Q: What does DFT-PBEsol give for Tl₃AsS₃ (space group #160) (shear strain of +6.75% between the [0001] and [112̄0] directions) (remark: doubtful)?
A: The orientationally averaged electronic relative permittivity εr,∞ is 11.44 and the static refractive index n(0) averaged over directions is 3.382.

Task: estimate the DFT-r2SCAN result for 6H-SiC (relaxed from P63mc polymorph 2).
Answer: energy relative to the P63mc (form 1) phase -0.21 meV per atom

Task: estimate the GFN1-xTB (tight binding) result for ordered MoS₁.₅Se₀.₂₅Te₀.₂₅ (space group #156) (remark: doubtful: it relaxed to a cell whose proportions differ from the given one's by over 8%).
Answer: elastic modulus C13 14.24 GPa, elastic modulus C33 97.66 GPa, elastic modulus C44 8.62 GPa and Hill-averaged Poisson ratio 0.285

Task: estimate the DFT-PBE result for CoRuSi₂ (space group #99).
Answer: DOS within ~0.2 eV of EF 0.621 states/eV per atom and mean Fermi velocity ⟨vF⟩ 2.721 10⁵ m/s

Q: What does rev-vdW-DF2 give for ordered W₀.₅Mo₀.₅Se₀.₇₅Te₁.₂₅ (space group #156) (-1% uniaxial strain parallel to [0001])?
A: The mean atomic volume is 23.3 Å³/atom.

Q: What does SevenNet-0 (machine-learned potential) give for an isolated sheet of ZrNCl (uniaxially strained in-plane by +0.75%, normal to a shortest lattice vector)?
A: The minimum optical phonon frequency ω_min at the Γ point (imaginary modes negative) is 99.45 cm^-1.

Task: estimate the revTPSS result for Hf₃NbN₄ (space group #166) (remark: doubtful: it includes the strain energy of another functional's geometry).
Answer: formation energy per atom -1.67 eV/atom

Q: What does GFN1-xTB (tight binding) give for AlB₅N₆ (space group #8) (under biaxial strain of +2.4% in the (001) plane, other dimensions fixed)?
A: The strain energy is 17.91 meV per atom and the average in-plane normal stress (+ tensile, − compressive) is 16.71 GPa.

Q: What does r²SCAN+rVV10 give for T-phase BiFeO₃ (under an applied pressure of 2 GPa)?
A: The mean atomic volume is 12.6 Å³/atom.
Measurements on BiFeO3 (R3c) at ambient pressure find a volume of 12.48 Å³/atom (diffraction).

Task: estimate the DFT-PBEsol result for Fe (space group #225) (remark: doubtful).
Answer: DOS within ~0.2 eV of EF 1.601 states/eV per atom and mean Fermi velocity ⟨vF⟩ 3.779 10⁵ m/s

Task: estimate the DFT-PBEsol result for Nb₂O₅ (space group #139) (remark: doubtful).
Answer: mh* (harmonic average over directions) 1.421 m_0

Task: estimate the DFT-PBEsol result for CaSnZr₂O₆ (space group #123) (under an applied pressure of 4 GPa).
Answer: lattice parameter a 4.081 Å, c 8.174 Å, ρ 5.333 g/cm³, average nearest-neighbor distance 2.201 Å and average nearest-neighbor distance at the 12-coordinate Ca site 2.846 Å

Task: estimate the DFT-PBEsol result for Nb₂WMo₂ (space group #139) (-3% uniaxial strain parallel to [100]).
Answer: calculated band gap 0.00 eV

Q: What does DFT-PBEsol give for Ti7NiSi8 (space group Pm)?
A: The formation energy per atom is -0.72 eV/atom.

Task: estimate the rev-vdW-DF2 result for HgCl (space group #139).
Answer: calculated band gap 2.28 eV
As measured, it has a band gap of 3.5 eV.

Q: What does MACE-MPA-0 (machine-learned potential) give for ordered Li₃OCl₀.₅I₀.₅ (space group #123)?
A: The formation energy per atom is -1.72 eV/atom.